When FeRuCo₃Ni₃ [#115] (+1% [100] uniaxial strain) is calculated with PBE, the volume per atom is 11 A^3/atom.
When AsSbSeTe2 [Imm2] is calculated with r2SCAN, the DOS within ~0.2 eV of EF is 0.502 states/eV per atom.
When vanadium dioxide (VO₂) [#141] is calculated with PBE, the volume per atom is 11 A^3/atom. As measured, VO2 (P21/c) has a volume of 9.84 Å³/atom (diffraction).
When TiPbCSn [Pmm2] is calculated with PBEsol, the total magnetic moment per atom is 0.4 μB/atom.
We ran PBE+U on BaZn₃Mn₄O₁₂ [#204] and found that its total magnetic moment per atom is 0.6 μB/atom.
We ran PBE on Pb2ZrNbO6 [P4/mmm] and found that its volume per atom is 14 A^3/atom.
We ran PET-OMat-S+D3(BJ) (machine-learned potential) on Al₆MoO₁₂ [#148] and found that its shear modulus (VRH average) is 113.3 GPa, its isotropic Young's modulus in the Voigt–Reuss–Hill (VRH) scheme is 290.9 GPa, its single-crystal elastic constant C11 is 377.0 GPa, its single-crystal elastic constant C12 is 137.4 GPa, its single-crystal elastic constant C13 is 162.2 GPa and its single-crystal elastic constant C33 is 341.1 GPa.
We ran PET-OMat-S+D3(BJ) (machine-learned potential) on HfTi₃O₈ [#12] (+0.75% [001] uniaxial strain) and found that its volume per atom is 11 A^3/atom.